With r2SCAN+D3(BJ), we obtain for a 2D slab of In₆TeSe₂S₃ (space group #8) (2L) (remark: doubtful) an ionization energy of 6.2 eV.
With PET-OMAD-S (machine-learned potential), we obtain for TaVC₂ (space group #123) a formation energy of -0.6 eV/atom.
With HSE06+D3(BJ), we obtain for AlIn₂GaP₃As (space group #8) a calculated band gap of 1.5 eV.
With PBEsol, we obtain for the point defect Hg_{Al} in GaAlN₂ (space group #21) (-1.5% biaxial strain in the (110) plane (cubic {100}), 1 in 8 substituted) a lattice constant a of 4.377 Å, a lattice constant b of 4.614 Å, a lattice constant c of 4.356 Å, a mean distance from the doped site to its 4 nearest neighbours of 2.191 Å and a change in volume per atom of 2.230 %.
Calculations on the (11-20) surface plane of MgZnO₂ (space group #156) (slab thickness = 6.6 Å) with PBE+D3 yield an electron affinity of 3.2 eV.
With PET-MAD-S 1.6 (machine-learned potential), we obtain for the point defect Mg_{Zn}× (next to 1 S and 3 Se) in Mg₂Zn₂S₃Se (space group #156) (relative to the pure elements, supercell of 32 atoms) a formation energy of -1.1 eV.
Calculations on the (101) surface plane of tetragonal YBa₂Cu₃O₆ (slab thickness = 11.1 Å) with PBE yield a surface energy of 0.8 J/m2.
Calculations on the point defect S_{Pb}× in PbSnS₂ (space group #38) (relative to the pure elements, supercell of 24 atoms) with PET-OMat-S (machine-learned potential) yield a formation energy of 2.6 eV.
Calculations on the (100) surface plane of SnSiO₄ (space group #113) (slab thickness = 9.1 Å) with r2SCAN yield an electron affinity of 5.0 eV.
With PBE, we obtain for IrNiCuAl₃ (space group #99) a lattice constant a of 2.978 Å, a lattice constant c of 8.835 Å, a density of 8.381 g/cm³, a mean distance to the nearest neighbour of 2.553 Å and a shortest distance between two atoms of 2.514 Å.
With r2SCAN+rVV10, we obtain for a 2D slab of AgInI₄ (space group #10) (2L) an electron affinity of 5.0 eV.
Calculations on LaYNb2O8 (space group C2) with r2SCAN yield a transverse speed of sound in a polycrystal of 3.051 km/s and an elastic Debye temperature of 431.4 K.
Calculations on a 2D slab of Janus PtSSe (thickness 1 layer) with PET-OMAD-S (machine-learned potential) (remark: doubtful: it includes the strain energy of another functional's geometry) yield a formation energy of -0.4 eV/atom.
Calculations on the (110) surface plane of chalcopyrite zinc silicon diphosphide (slab thickness = 5.7 Å) with LDA yield an ionization energy of 5.6 eV.
With LDA, we obtain for the (010) surface plane of Mg₅ZnO₆ (space group #65) (slab thickness = 6.3 Å) an ionization energy of 4.7 eV.
Calculations on the (11-20) surface of Ga2AlSb3 (space group P3m1) (8.6 Å film) with LDA yield an ionization energy of 4.8 eV.
With PBEsol, we obtain for YInAl2O6 (space group R32) a mean electronic relative permittivity of 4.478, a long-wavelength refractive index (mean over directions) of 2.116 and a birefringence (extraordinary less ordinary index) of -0.043.
With Stillinger-Weber (force field), we obtain for wurtzite mercuric selenide a volume of 28 Å³/atom. Experimentally, HgSe (F-43m) has a volume of 27.98 Å³/atom (diffraction).
Calculations on the (100) surface plane of Z-phase NbCrN (slab thickness = 4.5 Å) with LDA (remark: doubtful) yield a work function of 4.3 eV.
Calculations on a 2D slab of boron nitride (space group #187) (thickness 1 layer) with PBEsol yield a calculated smallest direct gap of 4.620 eV. Experiment gives BN (hexagonal (layered), P63/mmc) a smallest direct gap of 6.42 eV (film, 300 K, photocurrent excitation spectroscopy).
Calculations on Hf₂ZrTiWN₅ (space group #44) with PET-OMat-S (machine-learned potential) yield a volume of 11 Å³/atom.
Calculations on a sheet of HfO2 with PBE yield an electron affinity of 3.1 eV.
Calculations on tetrasodium orthosilicate (space group #2) with PBEsol yield a calculated widest gap near the Fermi level of 3.270 eV and a calculated gap between filled and empty levels of 3.270 eV.
Calculations on A15 V3Ga (space group Pm-3n) with PBE yield a formation energy of -0.2 eV/atom.
With PET-OMat-S (machine-learned potential), we obtain for PtNiGeSi (space group #31) a bulk modulus of 147 GPa.
Calculations on SrMgHf₂O₆ (space group #121) with r2SCAN (remark: doubtful: it includes the strain energy of another functional's geometry) yield an energy of mixing from SrHfO3 and MgHfO3 in the I4/mcm structure of -23.09 meV/atom.
Calculations on a 2D slab of HfSSe (space group #164) (2L) with PBE+D3(BJ) yield a mean distance to the nearest neighbour of 2.582 Å, a height between the outermost atoms of 8.988 Å and a mean spacing of the layers of 5.954 Å.
Calculations on Mg₄TeSSe₂ (space group #10) with mBJ yield a hole mass (harmonic mean over directions) of 0.408 m_e.
With PBE, we obtain for a neutral Zr vacancy (site 1 of 2) in Zr2GeSiO8 (space group I-4) (24-atom cell, from the pure elements) a formation energy of 16.1 eV.
Calculations on a 2D slab of TiSn₂Se₆ (space group #148) (thickness 1 layer) with PBE+D3(BJ) yield a cleavage energy of 0.4 J/m2.
With LDA, we obtain for the (001) surface plane of orthorhombic platinum monogermanide (slab thickness = 9.1 Å) (remark: doubtful: it includes the strain energy of another functional's geometry) a surface energy of 1.5 J/m2.
Calculations on a 2D slab of Sb₂Se₂Te (space group #160) (2L) with LDA (remark: doubtful) yield an ionization energy of 5.5 eV.